Simulation summary

[WC] NiO (R-3m): calculated bandgap = 0.81 eV [observed: band gap = 4.0 eV (powder, O K-edge x-ray emission and absorption)]
[HSE06@PBE] Zn3MoN4 (P2_1): calculated bandgap = 1.71 eV
[r2SCAN] Nb3AlC2 (P63/mmc), +2% biaxial strain in the (0001) plane: calculated bandgap = 0.00 eV
[PBE] ordered In0.75Ga0.25P (Amm2), (001) biaxial strain, ε = -1.5%: calculated bandgap = 0.64 eV [observed: In0.75Ga0.25P (P63mc): band gap = 1.6 eV (nanostructure, 10 K, photoluminescence assigned to band-to-band emission)]
[LDA] Cu2InAlSe4 (P-3m1), +2.25% uniaxial strain along [11-20]: calculated bandgap = 0.50 eV
[PBE0@PBE] SrCaHf2O6 (Imm2): calculated bandgap = 6.74 eV
[GFN1-xTB (tight binding)] NbWMo2Se8 (P3m1), (0001) biaxial strain, ε = -1%: calculated bandgap = 0.00 eV
[PBE] RuCo3 (P-6m2): calculated bandgap = 0.00 eV
[PBEsol] Au3Sn (Fm-3m): calculated bandgap = 0.00 eV
[PBEsol] LaLuTaNbO8 (P2), (010) biaxial strain, ε = -1%: calculated bandgap = 3.49 eV
[PBEsol] Zn3HgSeSTe2 (P3m1): calculated bandgap = 0.00 eV
[revPBE] cubic perovskite PbSnO3: calculated bandgap = 1.54 eV [observed: PbSnO3 (Fd-3m): band gap = 2.8 eV (powder, UV-vis diffuse reflectance)]
[PBE0@PBE] Al3As2Sb (I-4m2), Imm2 ordering: calculated bandgap = 2.38 eV
[revPBE] LiMnPO4 (P-42c): calculated bandgap = 2.41 eV
[GW (G0W0@LDA)] ordered BaSe0.5S0.5 (P4/mmm), (001) biaxial strain, ε = +1.2%: calculated bandgap = 3.14 eV
[GW (G0W0@PBEsol)] akimotoite (MgSiO3) (R-3), (0001) biaxial strain, ε = -1%: calculated bandgap = 8.60 eV [observed: unstrained MgSiO3 (enstatite, Pbca): band gap = 8.8 eV (300 K, normal-incidence specular reflectance)]